Calculated properties

We ran PET-MAD-S 1.6 (machine-learned potential) on CaCd$_{2}$ZnSe$_{4}$ [R3m] (remark: without LO-TO splitting) and found that its highest phonon wavenumber at q = 0 (without LO–TO splitting) is 256 cm-1. When ordered WGe$_{0.5}$Si$_{1.5}$ [P4/nmm] is calculated with WC (remark: doubtful: it includes the strain energy of another functional's geometry), the formation energy per atom is -0.28 eV per atom. We ran GLLB-SC on CdHg$_{2}$ZnS$_{4}$ [Cm] (-1% uniaxial strain along [100]) and found that its calculated minimum direct energy gap is 1.192 eV. We ran SevenNet-0 (machine-learned potential) on HfFe$_{5}$ [Cmmm] (remark: doubtful: it relaxed to a cell whose proportions differ from the given one's by over 8%) and found that its G$_{VRH}$ is 25.69 GPa, its polycrystalline Young's modulus (Hill) is 72.40 GPa, its ν$_{VRH}$ is 0.409, its aggregate compressional wave velocity V$_{P}$ is 4.124 km/s, its S-wave velocity of the polycrystalline material is 1.616 km/s and its Debye temperature derived from elastic moduli is 232.7 K. In the lab, WP (Pnma) shows a Debye temperature of 472 K (single crystal, calorimetric, low-temperature specific heat). We ran DFT (PBEsol) on WP (tungsten phosphide) [P$\bar{6}$m2] and found that its Debye temperature derived from elastic moduli is 474.1 K. We ran DFT (PBEsol) on CaInAlGe$_{2}$ [P3m1] and found that its volume per atom is 22.8 Å³ per atom. We ran DFT (PBEsol) on Ba₃HfZrSnO₉ [P3m1] and found that its volume per atom is 14.3 Å³ per atom. When Ni$_{2}$In$_{2}$SnSb [P$\bar{4}$m2] is calculated with DFT (PBEsol), the compression modulus is 93 GPa. We ran DFT (PBEsol) on Mg$_{3}$Ca [P6$_{3}$/mmc] and found that its phonon resistivity ρ$_{ph}$ perpendicular to c at T = 300 K is 11.58 uOhm cm, its phonon-limited resistivity along the c axis at 300 K is 15.80 uOhm cm, its electron-phonon coupling parameter is 0.295 and its conduction-electron mean free path at 300 K is 10.94 nm. When MgGa$_{2}$HfO$_{6}$ [R3] is calculated with DFT (PBEsol), the G$_{VRH}$ is 76.68 GPa, the polycrystalline Young's modulus (Hill) is 201.4 GPa, the C11 is 317.6 GPa, the C12 is 157.4 GPa and the C13 is 107.3 GPa. When MgScCoNi3 [R3m] is calculated with r2SCAN+rVV10, the volume per atom is 13.1 Å³ per atom. When RbF$_{2}$ [I4/mmm] (+1% uniaxial strain along [100]) is calculated with MS-PBEl, the volume per atom is 21.6 Å³ per atom. When KTl2TaO4 [Cm] (-0.5% biaxial strain in the (001) plane) is calculated with DFT (PBEsol), the energy relative to the unstrained structure is 0.167 meV atom⁻¹ and the mean in-plane stress σ$_{∥}$ (positive = tensile) is -0.258 GPa. When Cu2FeSiS4 [I-42m] is calculated with rMS-RPBEl (remark: not the ground state), the magnetic moment is 0.50 μ_B/atom. We ran DFT (PBEsol) on BeZn$_{3}$Se$_{4}$ [P$\bar{4}$m2] (remark: without LO-TO splitting) and found that its highest phonon wavenumber at q = 0 (without LO–TO splitting) is 506 cm-1. When La$_{3}$Sn$_{2}$Ga [P$\bar{3}$m1] is calculated with mBEEF, the volume per atom is 29.6 Å³ per atom. When LaAu$_{4}$ [I4/mmm] is calculated with PET-OMat-S (machine-learned potential), the volume per atom is 22.1 Å³ per atom. We ran HSE06 hybrid DFT on ordered W$_{0.5}$Mo$_{2.5}$Nb [I4/mmm] and found that its volume per atom is 16.0 Å³ per atom. Experiment gives unstrained TiIr3 (Pm-3m) a volume of 14.36 Å³/atom (diffraction). We ran r2SCAN meta-GGA on L12 TiIr3 [Pm-3m] (-1% biaxial strain in the (001) plane) and found that its volume per atom is 14.1 Å³ per atom. We ran SCAN+rVV10 on NbS$_{2}$ (niobium disulfide) [P6$_{3}$/mmc] and found that its volume per atom is 19.3 Å³ per atom. Experiment gives unstrained Th2N2Se (Ce2O2S type, P-3m1) a density of 9.43 g/cm³ (X-ray density, X-ray diffraction). Experiment gives unstrained Th2N2Se (P-3m1) a = 4.029, c = 7.156 Å (X-ray diffraction). When Th$_{2}$N$_{2}$Se [P$\bar{3}$m1] (+2% uniaxial strain along [1-100]) is calculated with r2SCAN meta-GGA, the cell length a is 4.093 angstrom, the c-axis lattice parameter is 7.162 angstrom, the crystallographic density D$_{x}$ is 9.254 g/cm^3, the ⟨d$_{NN}$⟩ is 2.516 angstrom, the min. Th–1NN distance is 2.357 angstrom and the largest Th–ligand distance in the first coordination shell is 2.428 angstrom. We ran r2SCAN meta-GGA on TaZr4Zn3 [P4/mmm] and found that its calculated E$_{g}$ is 0.00 eV. When CN [Pnnm] (-0.5% uniaxial strain along [010]) is calculated with MACE-MPA-0+D3(BJ) (machine-learned potential), the energy relative to the unstrained structure is 0.166 meV atom⁻¹ and the stress along the uniaxial loading direction (positive for tension) is -1.777 GPa. When AlTe [Fm-3m] (+1.5% uniaxial strain along [001]) is calculated with r2SCAN meta-GGA, the volume per atom is 25.1 Å³ per atom.